Zr3Nb3C2N4 [P4mm, tetragonal], -1.5% biaxial strain in the (001) plane by DFT-PBE → lattice parameter a 3.150 Å, c-axis lattice parameter 13.73 Å, density ρ 7.708 g cm⁻³, average nearest-neighbor distance ⟨d_NN⟩ 2.217 Å, shortest bond length from Zr to its first coordination sphere 2.228 Å, maximum first-shell bond length around zirconium 2.369 Å
CoHf3O4F6 [Fm-3m] by PBE+U → lattice parameter a 10.73 Å
Ti2InN MAX phase by DFT-r2SCAN → lattice parameter a 3.073 Å, c-axis lattice parameter 14.04 Å, density ρ 6.496 g cm⁻³, average nearest-neighbor distance ⟨d_NN⟩ 2.318 Å, shortest bond length from Ti to its first coordination sphere 2.099 Å, maximum first-shell bond length around titanium 2.099 Å; vs experiment: a = 3.07, c = 13.97 Å (hexagonal), density = 6.54 g/cm³ (theoretical density from lattice parameters)
Tb2Co3Si5 [C2/c, monoclinic] by DFT-PBE → lattice parameter a 10.78 Å, length of lattice vector b 11.44 Å, c-axis lattice parameter 5.513 Å, lattice angle β of the conventional cell 118.7 degrees; vs experiment: a = 10.743, b = 11.435, c = 5.497 Å (diffraction, on the paper's own axes)
La2AgCuSi2 [P-6m2, hexagonal], +0.8% uniaxial strain along [0001] by DFT-PBEsol → lattice parameter a 4.236 Å, c-axis lattice parameter 8.469 Å, density ρ 6.378 g cm⁻³, average nearest-neighbor distance ⟨d_NN⟩ 2.692 Å, shortest bond length from Si to its first coordination sphere 2.445 Å, maximum first-shell bond length around silicon 2.445 Å
RbK2Cr8O17 [Cm, monoclinic] by PBE+U → lattice parameter a 15.54 Å, length of lattice vector b 3.929 Å, c-axis lattice parameter 11.77 Å, lattice angle β of the conventional cell 94.60 degrees
Gd3Ni2CuPb12 [P-62m, hexagonal] by PBE+U → lattice parameter a 11.66 Å, c-axis lattice parameter 4.171 Å
ordered Sn0.25Si0.25Ge0.5 [P3m1, trigonal], +1.5% uniaxial strain along [1-100] by DFT-PBE → lattice parameter a 4.221 Å, c-axis lattice parameter 20.47 Å, density ρ 4.652 g cm⁻³, average nearest-neighbor distance ⟨d_NN⟩ 2.508 Å, shortest bond length from Si to its first coordination sphere 2.423 Å, maximum first-shell bond length around silicon 2.546 Å
rhombohedral Ba2BiTaO6, -2% biaxial strain in the (0001) plane by DFT-PBE → lattice parameter a 6.025 Å, c-axis lattice parameter 15.18 Å, density ρ 7.939 g cm⁻³, average nearest-neighbor distance ⟨d_NN⟩ 2.179 Å, shortest bond length from O to its first coordination sphere 2.005 Å, maximum first-shell bond length around oxygen 2.005 Å
B2 AuZn [Pm-3m] by DFT-PBE → lattice parameter a 3.189 Å, density ρ 13.43 g cm⁻³, average nearest-neighbor distance ⟨d_NN⟩ 2.762 Å, shortest bond length from Zn to its first coordination sphere 2.762 Å, maximum first-shell bond length around zinc 2.762 Å; vs experiment: a = 3.152 Å (CsCl type (B2))
BaTiO3 [C2221], +1.5% uniaxial strain along [001] by DFT-PBE → lattice parameter a 5.844 Å, length of lattice vector b 9.978 Å, c-axis lattice parameter 14.35 Å, density ρ 5.552 g cm⁻³, average nearest-neighbor distance ⟨d_NN⟩ 2.083 Å, shortest bond length from O to its first coordination sphere 1.854 Å; vs experiment: unstrained BaTiO3 (phase not stated): density = 6.02 g/cm³ (with 0.45 wt% Fe2O3)
LuAgV4O12 [P-1, triclinic] by DFT-PBEsol → lattice parameter a 5.564 Å, length of lattice vector b 7.095 Å, c-axis lattice parameter 7.154 Å, density ρ 4.278 g cm⁻³, average nearest-neighbor distance ⟨d_NN⟩ 1.761 Å